Crystal  Symmetry  observed  Method  Result
Hf2TiSi2  P4/mbm  -  GGA-PBEsol  ρ_calc 9.12 g/cm³; energy relative to competing phases 41 meV/atom; N(EF) 0.84 per eV per atom
Mg3V2O8  Cmce  -  r²SCAN  separation between the self-trapped electron level and the bottom of the conduction band 1.73 eV; energy gain on self-trapping of an excess electron 0.79 eV; self-trapping energy EST of an electron polaron on a metal or metalloid atom 0.79 eV
Pd2SnBi  Pmmn  -  r²SCAN+rVV10  average volume per atom 21.0 Å³ per atom
SbSiTe3  R-3  band gap = 0.6 eV (powder, optical absorption edge)  HSE06  calculated smallest direct gap 0.98 eV